| Crystal | Space group | observed | Method | Remark | Energy of formation [eV/atom] |
|---|---|---|---|---|---|
| Sn2Si3Ge5 | Imm2 | - | LAK | - | 0.08 |
| BaFe2PAs | I4mm | - | r2SCAN | doubtful: it includes the strain energy of another functional's geometry | -0.59 |
| PtSn4 | Ccce | - | r2SCAN | - | -0.22 |
| CsRbO6Cl2 | R3m | - | PBE | - | -0.76 |
| W2MoSi6 | C2/m | - | PBE | - | -0.39 |
| FeAlGaF9 | P3m1 | - | PBE | - | -2.74 |
| TaNbAl6 | C2/m | - | PBE | - | -0.37 |
| PbFe2S3 | Cmcm | - | PBEsol | - | -0.41 |
| Hf2Se3Te | P-3m1 | - | LDA | doubtful: it includes the strain energy of another functional's geometry | -1.19 |
| Cd3Te2Se | Cm | - | PBE+D3(BJ) | - | -0.40 |
| InAlPAs | R3m | - | LDA | doubtful: it includes the strain energy of another functional's geometry | -0.36 |
| CsRbBrI | I4/mmm | - | PET-OMat-S (machine-learned potential) | - | -1.71 |
| L1₁-ordered PtCu | - | - | LDA | doubtful: it includes the strain energy of another functional's geometry | -0.09 |
| HfTiCo3GeSi3 | Pm | - | rSCAN | doubtful: it includes the strain energy of another functional's geometry | -0.37 |
| K2BiSbTe4 | C2/m | - | SevenNet-l3i5 (machine-learned potential) | - | -0.60 |
| β′-MoO3 | - | MoO3 (Pnma): formation enthalpy -745.3 kJ/mol (298 K, Kubaschewski thermochemical tables) | r2SCAN | - | -2.07 |